| formula | symmetry | system | functional | result | experiment |
|---|---|---|---|---|---|
| KF | No. 225 | - | SCAN | Hill-averaged Poisson ratio 0.284; longitudinal sound speed in the polycrystalline material 4.928 km/s; polycrystalline transverse sound velocity 2.707 km/s; Debye temperature Θ_D from the average sound velocity 339.2 K | Poisson's ratio = 0.275 (isotropic average of measured elastic constants), longitudinal speed of sound = 4.63 km/s (NaCl structure, polycrystal, derived from elastic constants and density, VRH average), transverse speed of sound = 2.571 km/s (rock salt, 295 K, Hill average of single-crystal constants, ultrasonic pulse), Debye temperature = 336 K (from elastic constants at 4.2 K) |
| WO3 | Pm-3m | - | PBEsol | Hill-averaged Poisson ratio 0.275; longitudinal sound speed in the polycrystalline material 7.773 km/s; polycrystalline transverse sound velocity 4.329 km/s; Debye temperature Θ_D from the average sound velocity 598.4 K | WO3 (phase not stated): Debye temperature = 380 K (1 to 55 K, calorimetric, heat capacity) |
| rock-salt MgSe | - | - | PBE | Hill-averaged Poisson ratio 0.222; longitudinal sound speed in the polycrystalline material 5.315 km/s; polycrystalline transverse sound velocity 3.178 km/s; Debye temperature Θ_D from the average sound velocity 380.1 K | - |
| galena (PbS) | - | - | PBEsol | Hill-averaged Poisson ratio 0.267; longitudinal sound speed in the polycrystalline material 3.671 km/s; polycrystalline transverse sound velocity 2.070 km/s; Debye temperature Θ_D from the average sound velocity 232.5 K | Poisson's ratio = 0.27 (polycrystal), longitudinal speed of sound = 3.77 km/s (galena, mean value for mineral), transverse speed of sound = 2.049 km/s (295 K, Voigt-Reuss-Hill average of measured elastic constants), Debye temperature = 225 K (NaCl type, calorimetric) |
| Si3N4 | No. 227 | at the lattice parameters of Ge3N4 | PBEsol | Hill-averaged Poisson ratio 0.050; longitudinal sound speed in the polycrystalline material 10.09 km/s; polycrystalline transverse sound velocity 6.944 km/s; Debye temperature Θ_D from the average sound velocity 1046 K | unstrained Si3N4 (amorphous): Poisson's ratio = 0.27 (298 K), Debye temperature = 985 K; unstrained Si3N4 (phase not stated): longitudinal speed of sound = 11 km/s (ceramic, 298 K, hot-pressed), transverse speed of sound = 6204 m/s (ceramic) |
| cubic perovskite SrZrO3 | - | - | PBE | Hill-averaged Poisson ratio 0.253; longitudinal sound speed in the polycrystalline material 7.260 km/s; polycrystalline transverse sound velocity 4.177 km/s; Debye temperature Θ_D from the average sound velocity 566.9 K | SrZrO3 (Pnma): Poisson's ratio = 0.25 |
| CdSe | No. 225 | - | PBEsol | Hill-averaged Poisson ratio 0.314; longitudinal sound speed in the polycrystalline material 3.983 km/s; polycrystalline transverse sound velocity 2.073 km/s; Debye temperature Θ_D from the average sound velocity 245.1 K | CdSe (P63mc): Poisson's ratio = 0.38 (polycrystal, 295 K, from pulse-echo speeds of sound), longitudinal speed of sound = 3.68 km/s (polycrystal, 295 K, ultrasonic pulse-echo), transverse speed of sound = 1.622 km/s (polycrystal, 295 K, ultrasonic pulse-echo), Debye temperature = 180 K |
| cubic RuSe2 | - | - | PBE+D3(BJ) | Hill-averaged Poisson ratio 0.231; longitudinal sound speed in the polycrystalline material 5.910 km/s; polycrystalline transverse sound velocity 3.495 km/s; Debye temperature Θ_D from the average sound velocity 444.5 K | - |
| GeTiO3 | No. 221 | - | PBEsol | Hill-averaged Poisson ratio 0.304; longitudinal sound speed in the polycrystalline material 7.985 km/s; polycrystalline transverse sound velocity 4.237 km/s; Debye temperature Θ_D from the average sound velocity 627.8 K | - |
| HfNF | No. 216 | - | PBEsol | Hill-averaged Poisson ratio 0.322; longitudinal sound speed in the polycrystalline material 5.765 km/s; polycrystalline transverse sound velocity 2.953 km/s; Debye temperature Θ_D from the average sound velocity 440.2 K | - |
| BaWO3 | No. 221 | - | r²SCAN | Hill-averaged Poisson ratio 0.291; longitudinal sound speed in the polycrystalline material 6.060 km/s; polycrystalline transverse sound velocity 3.291 km/s; Debye temperature Θ_D from the average sound velocity 461.6 K | - |
| spinel MgRh2O4 | - | - | r²SCAN | Hill-averaged Poisson ratio 0.361; longitudinal sound speed in the polycrystalline material 6.508 km/s; polycrystalline transverse sound velocity 3.033 km/s; Debye temperature Θ_D from the average sound velocity 455.0 K | - |
| ordered Sn0.5Si0.5O2 | No. 216 | - | PBEsol | Hill-averaged Poisson ratio 0.407; longitudinal sound speed in the polycrystalline material 7.374 km/s; polycrystalline transverse sound velocity 2.924 km/s; Debye temperature Θ_D from the average sound velocity 349.9 K | - |
| Sc3SnN | No. 221 | - | PBE | Hill-averaged Poisson ratio 0.214; longitudinal sound speed in the polycrystalline material 6.473 km/s; polycrystalline transverse sound velocity 3.905 km/s; Debye temperature Θ_D from the average sound velocity 491.9 K | - |
| GaAs | - | - | PBE+D3(BJ) | Hill-averaged Poisson ratio 0.252; empirically estimated Vickers hardness 6.241 GPa; longitudinal sound speed in the polycrystalline material 4.901 km/s; polycrystalline transverse sound velocity 2.824 km/s; Debye temperature Θ_D from the average sound velocity 327.5 K | Poisson's ratio = 0.244 (isotropic average of measured elastic constants), Knoop hardness = 731 kgf/mm², or 7.17 GPa (298 K), longitudinal speed of sound = 5.24 km/s, transverse speed of sound = 3.35 km/s (300 K), Debye temperature = 344 K (cubic) |
| B2 IrAl | - | - | LDA | Hill-averaged Poisson ratio 0.326; longitudinal sound speed in the polycrystalline material 5.359 km/s; polycrystalline transverse sound velocity 2.723 km/s; Debye temperature Θ_D from the average sound velocity 384.4 K | - |